crystal, space group, case, experiment, method, remark, result
NiWSb2, No. 194, -, -, BEEF-vdW, -, density of states within about 0.2 eV of the Fermi level 0.454 states/eV per atom
HfRhGe, No. 62, -, -, DFT-PBEsol, -, formation energy -0.93 eV/atom
InAl4NP4, No. 160, -, -, DFT-r2SCAN, -, formation energy -0.59 eV/atom
Sn3S, Pmm2, +3% biaxial strain in the (001) plane, -, DFT (LDA), "doubtful: the k-mesh, or the interpolation on it, may be too coarse", density of states within about 0.2 eV of the Fermi level 0.424 states/eV per atom; mean Fermi velocity 7.205 10⁵ m/s
Ruddlesden-Popper Sr2TiO4, I4/mmm, +4.5% uniaxial strain along [110], -, PBEsol+U, doubtful, mean electron effective mass 0.71 m_e
α-SnSe, -, +2.4% shear strain between [100] and [010], unstrained SnSe (Pnma): refractive index 3.8 (at 589 nm), rev-vdW-DF2, -, onset of strong absorption (10 per μm) 1.265 eV; reflectance at 589 nm 53.00 %; refractive index at 589 nm 4.929; extinction coefficient at 589 nm 2.607; refractive index at 193 nm 0.915; extinction coefficient at 193 nm 1.845
C4F6, No. 166, at 4.5 GPa, -, TASK, -, computed smallest direct gap 6.961 eV
MgNdNi2P2, No. 164, -, -, DFT-r2SCAN, doubtful: it relaxed to a cell whose proportions differ from the given one's by over 8%, density of states within about 0.2 eV of the Fermi level 0.457 states/eV per atom; spin polarisation near the Fermi level 1.07 %; shear modulus (Hill average) 50.84 GPa; Young's modulus (Hill average) 130.6 GPa; elastic constant C11 238.7 GPa; elastic constant C12 100.0 GPa
V3HfSSe7, No. 8, -, -, DFT-HSE06, doubtful: it includes the strain energy of another functional's geometry, formation energy -1.04 eV/atom
BaRhIrSn2, No. 119, +2.4% biaxial strain in the (100) plane, -, optB88-vdW, -, computed band gap 0.00 eV
YBiO2Se, No. 63, -, -, DFT-PBEsol, -, mean electron effective mass 0.55 m_e
Rh4LiGaGe2, No. 123, -, -, DFT-HSE06, doubtful: it includes the strain energy of another functional's geometry, formation energy -0.81 eV/atom
TiVPtS6, No. 8, -, -, MACE-MPA-0 (machine-learned potential), doubtful: it includes the strain energy of another functional's geometry, formation energy -0.76 eV/atom
1T-PtS2, -, +6.75% shear strain between [11-20] and [0001], -, optB88-vdW, -, mean electron effective mass 0.27 m_e
C12H18Cd2Cl4N6S2, No. 2, -, -, r2SCAN+D3(BJ), -, formation energy -0.29 eV/atom
Hf3FeRh2, No. 123, -1.2% biaxial strain in the (001) plane, -, DFT-r2SCAN, -, lattice constant a 3.178 Å; lattice constant c 9.774 Å; density 13.41 g/cm³; mean distance to the nearest neighbour 2.746 Å; shortest distance from Rh to its first shell of neighbours 2.768 Å; longest distance from Rh to its first shell of neighbours 3.272 Å
GeC, No. 187, -, -, GAM, -, density of states within about 0.2 eV of the Fermi level 0.347 states/eV per atom; mean Fermi velocity 10.14 10⁵ m/s; energy relative to the R3m structure 1292 meV/atom
H2V2O5, C2/m, +2.4% biaxial strain in the (001) plane, "H2V2O5 (C2/m): optical gap 1.2 eV (nanostructure, absorption onset from reflectance)", DFT-PBEsol, -, computed band gap 0.00 eV
Be4CdTe5, No. 119, -, -, DFT-r2SCAN, -, hole mass (harmonic mean over directions) 0.344 m_e; median energy of the optical transitions 5.428 eV
Rh8Ge, I4/mmm, -, -, DFT-r2SCAN, -, density 11.99 g/cm³; mean distance to the nearest neighbour 2.685 Å; lattice constant a 8.061 Å; lattice constant c 3.817 Å; mean distance from the Rh site to its 12 nearest neighbours 2.691 Å
Ca4ZnS5, No. 166, on the lattice of Ca4ZnSe5, -, DFT-HSE06, -, computed band gap 3.14 eV
Zr3Pt2Si4, C2/m, -, -, revTPSS, -, volume 16.5 Å³/atom
CsNaMgPb, Ama2, +0.75% uniaxial strain along [001], -, DFT-r2SCAN, -, computed band gap 0.00 eV
Sn6TeSe, No. 25, -0.8% biaxial strain in the (010) plane, -, PET-OMAD-S (machine-learned potential), -, volume 27.3 Å³/atom
Na3AuS2, No. 155, -, -, MACE-MPA-0 (machine-learned potential), doubtful: the cell is unstable against strain in DFT, elastic constant C11 33.32 GPa; elastic constant C12 24.45 GPa; elastic constant C13 18.99 GPa; elastic constant C33 36.91 GPa; elastic constant C44 -1.50 GPa
RuCuAl2, No. 123, -, -, DFT-PBEsol, without LO-TO splitting, highest zone-center phonon frequency 411 cm-1
Ba3Si2Ge2, Immm, -, -, DFT-PBEsol, -, elastic Debye temperature 226.9 K
Ti2NbRu3, Amm2, -, -, PET-OMat-S (machine-learned potential), without LO-TO splitting, highest zone-center phonon frequency 331 cm-1
TiC, No. 194, -, TiC (Fm-3m): volume 10.13 Å³/atom (diffraction), PET-OMAD-S (machine-learned potential), -, volume 10.5 Å³/atom
InB4N2Sb3, No. 160, -, -, optB88-vdW, -, density of states within about 0.2 eV of the Fermi level 0.162 states/eV per atom
hexagonal FeGe, No. 191, -, "FeGe (B20, P213): saturation moment per atom 0.5 μB (bulk, field-saturated helimagnet)", DFT-PBEsol, -, net magnetic moment 0.65 μB/atom
C3H5N9, No. 2, +1.5% biaxial strain in the (001) plane, -, r2SCAN+D3(BJ), -, "energy relative to the unstrained cell 0.566 meV/atom; mean in-plane stress, positive in tension 0.518 GPa"